Calculated properties

Crystal & Symmetry & Case & Method & Remark & Result & expt. \\
\hline
C40 chromium disilicide & - & -2.25% biaxial strain in the (0001) plane, other dimensions held & DFT-r2SCAN & - & theoretical bandgap energy 0.63 eV & unstrained CrSi2 (P6222): band gap 0.3 eV (approximate value) \\
Al3IrRu4Ti2 & P4mm, No. 99 & - & DFT-PBEsol & - & electronic DOS in a window of about ±0.2 eV centered on the Fermi energy 0.480 states/eV per atom & - \\
Cu9EuMg2 & P63/mmc, No. 194 & - & r2SCAN+D3(BJ) & doubtful: it includes the strain energy of another functional's geometry & formation energy -0.11 eV atom⁻¹ & - \\
cubic sodium sulfide & - & - & PET-OMat-S (machine-learned potential) & without LO-TO splitting & highest optical phonon frequency at Γ 190 cm-1 & - \\
GaMo6As & Pm-3, No. 200 & +2% biaxial strain in the (001) plane & PET-MAD-S 1.6 (machine-learned potential) & - & strain energy E_s 15.57 meV per atom; ⟨σ_∥⟩ (tension positive) 8.523 GPa & - \\
Ta3NbO10 & Pm & +1.6% biaxial strain in the (001) plane, other dimensions held & DFT-r2SCAN & - & theoretical bandgap energy 2.55 eV & - \\
Co2LaKO6 & P4/mmm, No. 123 & - & vdW-DF & - & net spin moment 0.46 μB/atom & - \\
GaBNP & P-6m2, No. 187 & +1% biaxial strain in the (0001) plane, other dimensions held & DFT (LDA) & - & m_e* 0.21 m_0 & - \\
cubic strontium hafnate & Pm-3m, No. 221 & - & DFT-PBE & doubtful: it includes the strain energy of another functional's geometry & energy difference ΔE with respect to the Cmcm phase 26.36 meV per atom & - \\
α-tin & - & - & PET-OMat-S (machine-learned potential) & - & G_VRH 17.57 GPa; Hill Young's modulus E_H 44.94 GPa; single-crystal elastic constant C11 48.70 GPa; single-crystal elastic constant C12 26.46 GPa; single-crystal elastic constant C44 23.88 GPa; VRH Poisson's ratio 0.279 & C11 70 GPa (inelastic neutron scattering data), C12 29 GPa (diamond), C44 32 GPa (inelastic neutron scattering data); Sn (I41/amd): shear modulus 21 GPa (polycrystal, rolled); Sn (beta (white tin), I41/amd): Poisson's ratio 0.33; Sn (tetragonal, I41/amd): Young's modulus 49.9 GPa \\
anatase-type SnO2 & I41/amd & - & MACE-MPA-0+D3(BJ) (machine-learned potential) & - & mean atomic volume 13.8 Å³/atom & SnO2 (P42/mnm): volume 11.91 Å³/atom (diffraction) \\
InS & - & sheet, on the lattice of InSe & DFT-HSE06 & - & theoretical smallest direct gap 1.928 eV & - \\
CuZnO2 & P4/mmm, No. 123 & on the lattice of ZnCdO2 & DFT-HSE06 & - & maximum spin magnetic moment on a single atom 0.795 Bohr magnetons & - \\
CuPbO2 & P4/nmm, No. 129 & +1.6% biaxial strain in the (001) plane & DFT (LDA) & - & mean atomic volume 14.7 Å³/atom & - \\
Ga6Sb5Bi & P-4m2, No. 115 & - & DFT-PBE & - & formation energy -0.13 eV atom⁻¹ & - \\
Ti2AgYO6 & Pmn21, No. 31 & - & SevenNet-0 (machine-learned potential) & - & lowest zone-center optical phonon frequency (negative if imaginary) 61.80 cm-1 & - \\